- NaCl-type tin(II) telluride, -1.6% uniaxial strain along [001]: HSE06 calculated smallest direct gap 0.155 eV, energy relative to the unstrained cell 3.433 meV/atom, uniaxial stress, positive in tension -2.479 GPa; vs expt.: unstrained SnTe (Fm-3m): band gap = 0.2 eV
- 1T-niobium diselenide, -1.2% uniaxial strain along [1-100]: rVV10 density of states within about 0.2 eV of the Fermi level 0.625 states/eV per atom, mean Fermi velocity 4.433 10⁵ m/s, energy relative to the unstrained cell 1.044 meV/atom, uniaxial stress, positive in tension -1.335 GPa
- Pd5Co3 (space group P4/mmm): PET-OMat-S (machine-learned potential) shear modulus (Hill average) 72.46 GPa, Young's modulus (Hill average) 188.0 GPa, elastic constant C11 278.7 GPa, elastic constant C12 69.08 GPa, elastic constant C13 121.5 GPa, elastic constant C33 211.6 GPa
- In2Pt (space group I4/mcm): r2SCAN formation energy -0.48 eV per atom
- V3Mn4Ga (space group Pmmm): MACE-MPA-0 (machine-learned potential) shear modulus (Hill average) 109.3 GPa, Young's modulus (Hill average) 279.6 GPa, Poisson's ratio (Hill average) 0.279, longitudinal speed of sound in a polycrystal 6.881 km/s, transverse speed of sound in a polycrystal 3.812 km/s, elastic Debye temperature 549.1 K
- CaSr5O6 (space group C2/m), -3% biaxial strain in the (010) plane, other dimensions held: r2SCAN calculated smallest direct gap 3.767 eV
- MnRuLaSi2 (space group I-4m2): r2SCAN calculated band gap 0.00 eV
- HgCd2Mg3Te6 (space group Cm), -3% uniaxial strain along [100]: r2SCAN hole mass (harmonic mean over directions) 0.333 m_e, energy relative to the unstrained cell 3.775 meV/atom, uniaxial stress, positive in tension -1.115 GPa
- In2NP (space group P3m1), P3m1 order with 12% unlike pairs: PBEsol volume 19.9 Å³ per atom
- GaAgMgSe3 (space group Cm): r2SCAN formation energy -0.82 eV per atom
- Ga2STe2 (space group Imm2), -0.75% biaxial strain in the (100) plane: DSH calculated smallest direct gap 2.609 eV
- BaLi2GeO4 (space group I-42m): HSE06 electron effective mass 0.46 electron masses
- PbHg4Se4Te (space group Imm2): r2SCAN formation energy -0.23 eV per atom
- ordered Al2Sn0.5Si0.5Se (space group I-4): mBEEF formation energy -0.32 eV per atom
- Pd15Pt (space group P-6m2), on the lattice of PtAu15: PBEsol density of states within about 0.4 eV of the Fermi level 2.164 states/eV per atom
- ScFeC2 (space group Amm2), on the lattice of ErFeC2: PBEsol bulk modulus 120 GPa